CsPo (Pbam), (001)-plane biaxial strain: +3%
functional: HSE06
calculated min. direct gap: 1.292 eV
E_strain: 4.151 meV/atom
⟨σ∥⟩ (tension positive): 0.479 GPa

Cs2GeClBr3 (Immm), (001)-plane biaxial strain: -1%
functional: vdW-DF-C09
conduction-band effective mass: 0.19 m_0

SmSF (P4/nmm), under 16 GPa pressure
functional: r2SCAN+SOC
density of electronic states g(E) within roughly 0.2 eV on either side of the Fermi level: 0.830 states/eV per atom
largest single-site spin moment (m_max): 4.901 μB
largest single-atom μ_orb (magnitude): 0.467 μB

Ba3Tb2O5Cl2 (I4/mmm)
functional: r2SCAN
remark: doubtful: it includes the strain energy of another functional's geometry
formation enthalpy: -3.3 eV/atom

Hg2STe (Pmc21), keeping the Cd2STe lattice
functional: PET-OMat-S (machine-learned potential)
bulk elastic modulus: 45 GPa

FeCo5Ga4 (P4/mmm), (100)-plane biaxial strain: +1.6%
functional: r2SCAN
density of electronic states g(E) within roughly 0.2 eV on either side of the Fermi level: 0.342 states/eV per atom
spin polarization near the Fermi level: 38.60 %
largest single-site spin moment (m_max): 2.990 μB

Ta4AuC2As (P-6m2), +1.6% (0001) biaxial strain, out-of-plane dimension fixed
functional: r2SCAN
E_strain: 11.15 meV/atom
⟨σ∥⟩ (tension positive): 7.425 GPa

BiTeSe3 (P21/m), under 1 GPa pressure
functional: PBEsol
density of electronic states g(E) within roughly 0.2 eV on either side of the Fermi level: 0.348 states/eV per atom

L12 LaPd3 (Pm-3m)
functional: LDA
density of electronic states g(E) within roughly 0.4 eV on either side of the Fermi level: 0.307 states/eV per atom

CaTiNb2O8 (I-4m2)
functional: PBEsol
mean atomic volume: 13 A^3/atom

CsIn3 (I-4m2), -1.5% strain applied along the [001] axis
functional: r2SCAN
E_strain: 1.439 meV/atom
stress along the uniaxial loading direction (positive for tension): -0.836 GPa

Ba2BiBr (R-3m)
functional: PBEsol
directionally averaged hole effective mass (harmonic mean): 0.406 m_0
arithmetic mean of the Voigt and Reuss shear moduli: 12.45 GPa
isotropic Young's modulus in the Voigt–Reuss–Hill (VRH) scheme: 31.39 GPa
single-crystal elastic constant C11: 43.94 GPa
single-crystal elastic constant C12: 15.57 GPa

HfTiSSe2Te (Pm)
functional: rev-vdW-DF2
mean atomic volume: 24 A^3/atom

La4Zr3TiBi2Sb2 (C2)
functional: PET-OMat-S (machine-learned potential)
arithmetic mean of the Voigt and Reuss shear moduli: 29.10 GPa
isotropic Young's modulus in the Voigt–Reuss–Hill (VRH) scheme: 76.09 GPa
VRH Poisson's ratio: 0.307
polycrystalline longitudinal elastic wave velocity vl: 3.737 km s⁻¹
shear sound speed (polycrystalline): 1.971 km s⁻¹
θD from the mean sound velocity: 215.0 K

Ba3ZrTi2O9 (Amm2), (001)-plane biaxial strain: -0.5%
functional: LAK
remark: doubtful
directionally averaged hole effective mass (harmonic mean): 1.442 m_0

Ni3Ge4 (C2/m)
functional: MACE-MPA-0 (machine-learned potential)
remark: without LO-TO splitting
top zone-centre optical mode: 268 cm⁻¹

Cd6S5Se (R3m), under 2 GPa pressure
functional: PBEsol
conduction-band effective mass: 0.10 m_0

Sc4RuNi2Zn (R-3m)
functional: WC
calculated band gap: 0.0 eV

CdSnBi2 (Fm-3m)
functional: HSE06
remark: doubtful: it includes the strain energy of another functional's geometry
formation enthalpy: 0.1 eV/atom

NbV4Ir (F-43m)
functional: optPBE-vdW
density of electronic states g(E) within roughly 0.2 eV on either side of the Fermi level: 1.343 states/eV per atom

Ga5Al3N5As3 (Pm)
functional: r2SCAN
calculated band gap: 0.0 eV

Cu2HfSSe2 (C2/m)
functional: MACE-MPA-0 (machine-learned potential)
mean atomic volume: 21 A^3/atom

CaPt2GaPb (P4/nmm)
functional: PBEsol
mean atomic volume: 21 A^3/atom

Mg2LaTaO6 (R-3)
functional: HSE06
calculated band gap: 5.9 eV

Mn2Co3In (P-3m1)
functional: LDA
density of electronic states g(E) within roughly 0.4 eV on either side of the Fermi level: 0.871 states/eV per atom
spin polarization near the Fermi level: 52.29 %
largest single-site spin moment (m_max): 2.734 μB

antiperovskite Ba3SnO (Pm-3m)
functional: BLYP
mean atomic volume: 35 A^3/atom
expt.: volume 32.34 Å³/atom (diffraction)

Zr2CuAs2 (P63/mmc)
functional: HSE06
single-crystal elastic constant C33: 155.0 GPa
single-crystal elastic constant C44: 82.32 GPa
VRH Poisson's ratio: 0.304
polycrystalline longitudinal elastic wave velocity vl: 5.334 km s⁻¹
shear sound speed (polycrystalline): 2.829 km s⁻¹
θD from the mean sound velocity: 360.4 K

AgCuSeO4 (I-4)
functional: PBEsol
reflectance R at λ = 589 nm: 12.35 %
n at 589 nm: 1.966
imaginary refractive index (589 nm): 0.419
n at 193 nm: 1.694
imaginary refractive index (193 nm): 0.936

Pt5Zn3 (Pbam)
functional: r2SCAN
mean atomic volume: 15 A^3/atom

VPt3S3Se5 (P3m1)
functional: r2SCAN+D3(BJ)
mean atomic volume: 20 A^3/atom

Hg2Mg3S4Se (R3m), under +1.5% shear between [11-20] and [0001]
functional: WC
remark: doubtful: the differences between the cells may be largely numerical noise or rounding
conduction-band effective mass: 0.11 m_0

C5N4 (R3c), (11-20)-plane biaxial strain: +1%
functional: r2SCAN+D3(BJ)
remark: doubtful: two programs disagree under rev-vdW-DF2
directionally averaged hole effective mass (harmonic mean): 2.812 m_0